Q: What does PBEsol give for the (001) surface of CdSnGe2O6 (C2/c) (10.5 Å film)?
A: The computed direct gap E_g,dir is 1.653 eV.

Q: What does HSE06 give for the (100) surface of BaH2TeO2F4 (Pmn21) (16.4 Å film)?
A: The computed direct gap E_g,dir is 6.427 eV.
In the lab, bulk BaH2TeO2F4 (Pmn21) shows an optical gap of 5.9 eV.